Crystal	Symmetry	System	Functional	Remark	Result	experimental value
ScRh3	Pm-3m, #221	-	PET-OMAD-S (machine-learned potential)	-	volume per atom 14.5 Å^3/atom	volume 14.81 Å³/atom (diffraction)
BaMg2PtAu	I4mm, #107	-	rMS-RPBEl	-	formation energy -0.66 eV atom⁻¹	-
GaGeSb	P-3m1	-	r2SCAN+SOC	-	average DOS within approximately ±0.2 eV of the Fermi level 0.047 states/eV per atom	-
YCo2BGe	I4mm, #107	-	MACE-MPA-0 (machine-learned potential)	-	G_VRH 71.08 GPa; E_VRH 177.5 GPa; elastic stiffness coefficient c11 216.0 GPa; elastic stiffness coefficient c12 61.07 GPa; elastic stiffness coefficient c13 87.56 GPa; elastic stiffness coefficient c33 159.4 GPa	-
Sr3PBr3	Pm-3m, #221	in the Ca3PBr3 lattice	DFT-PBEsol	without LO-TO splitting	highest-frequency Γ mode without LO–TO splitting 249 1/cm	-
In4GaPAs4	R3m	-	DFT-r2SCAN	-	lowest zone-center optical phonon frequency (negative if imaginary) 34.46 1/cm	-
half-Heusler TiPtGe	-	pressure: 6 GPa	DFT-r2SCAN	-	volume per atom 17.0 Å^3/atom	-
Sc2RuPt	P4/mmm	+1% biaxial strain in the (100) plane	SOGGA	without LO-TO splitting	highest-frequency Γ mode without LO–TO splitting 331 1/cm	-